First-principles data

We ran HSE on titanium arsenide (TiAs) (No. 187) and found that its calculated band gap is 0.00 eV. In experiments on TiAs (P63/mmc), the band gap is 0 eV (metallic, no gap).

When SrSnAs (No. 63) is calculated with PET-OMat-S (machine-learned potential), the ΔE_f is -0.60 eV/atom.

When Ti3Ir2CoAl3 (P-62m) is calculated with MACE-MPA-0 (machine-learned potential) (remark: without LO-TO splitting), the ω_max(Γ) is 307 cm⁻¹.

When Ti2ZnGa (No. 123) is calculated with HSEsol, the K_0 is 132 GPa.

When Ti3GaB (Pm-3m) is calculated with DFT-LDA, the mean atomic volume is 14.5 Å3/atom.

We ran HSE on Cs2Na2HgP2 (No. 166) and found that its calculated band gap is 1.50 eV.

We ran r²SCAN on RbVN2 (I-42d) and found that its a is 5.772 Å, its c is 8.194 Å, its density is 4.001 g/cm^3, its mean nearest-neighbour distance is 2.132 Å and its mean Rb–neighbor distance (20 nearest neighbors) is 3.452 Å.

When MoRh2Zn (No. 123) is calculated with GGA-PBEsol, the K_0 is 237 GPa.